With PBEsol+SOC, we obtain for CrI₂ (space group Cmc2₁, No. 36) a largest spin moment on one atom of 3.695 μB and a largest orbital moment on one atom, in size of 0.046 μB. Experimentally, it has an ordered moment of 2.95 μB (for Cr, 8 K, time-of-flight neutron powder diffraction).
Calculations on Ge₁₀H₁₆O₅ (space group P1, No. 1) (at p = 2 GPa) with HSE06+D3 yield a density of 3.407 g/cm³, a mean distance to the nearest neighbour of 1.530 Å and a mean distance from the Ge site to its first shell of neighbours of 1.646 Å.
With WC, we obtain for Ir₂AgZn₅ (space group I4/mmm, No. 139) a calculated band gap of 0.00 eV.
Calculations on RbKC₂O₂ (space group Cmcm, No. 63) (+3% uniaxial deformation along [010]) with mBJ yield a mean electron effective mass of 0.72 electron masses.
With r2SCAN meta-GGA, we obtain for MgZrNi₂ (space group P4₂/mmc, No. 131) a formation energy of -0.25 eV per atom.
Calculations on Co₆PtPd (space group Cm, No. 8) with MACE-MPA-0 (machine-learned potential) yield a volume of 12.2 Å³ per atom.
With DFT (PBEsol), we obtain for ScTi4Tl5 (space group P4/mmm) a spin polarisation near the Fermi level of 6.58 %.
With PBEsol+SOC, we obtain for D03-ordered Fe₃Al (-3.6% uniaxial deformation along [111]) a net magnetic moment of 1.40 μB per atom. Experiment gives unstrained Fe3Al (Fm-3m) a saturation moment per atom of 1.3 μB.
Calculations on Ti8Fe6IrRh (space group I4/mmm) with DFT (PBEsol) yield a formation energy of -0.55 eV per atom.
Calculations on In₃PAsSb (space group Pm, No. 6) with HSE06 hybrid DFT yield a calculated smallest direct gap of 0.164 eV.
Calculations on Zr₂Nb₂Ge₃ (space group C2/m, No. 12) with HSE06 hybrid DFT yield a density of states within about 0.2 eV of the Fermi level of 0.336 states/eV per atom.
Calculations on Ni₂ZrTi (space group C2/m, No. 12) (at p = 7.5 GPa) with DFT (PBEsol) yield a volume of 14.1 Å³ per atom.
With HISS, we obtain for HfVPtS₆ (space group Cm, No. 8) a net magnetic moment of 0.11 μB per atom.
With HSE06+D3, we obtain for C₄H₁₂Br₄CuN₂ (space group C2/c, No. 15) a lattice constant a of 11.14 Å, a lattice constant b of 6.846 Å, a lattice constant c of 15.79 Å, a density of 2.735 g/cm³, a mean distance to the nearest neighbour of 1.358 Å and a β of the conventional cell of 108.2 °.
Calculations on W6Cu7 (space group R-3m) with DFT-LDA yield a calculated band gap of 0.00 eV.
Calculations on SrVF₆ (space group R3̄m, No. 166) with HSE06 hybrid DFT yield a density of 4.045 g/cm³, a mean distance to the nearest neighbour of 1.943 Å, a lattice constant a of 7.196 Å, a lattice constant c of 6.935 Å and a mean distance from the Sr site to its 12 nearest neighbours of 2.738 Å.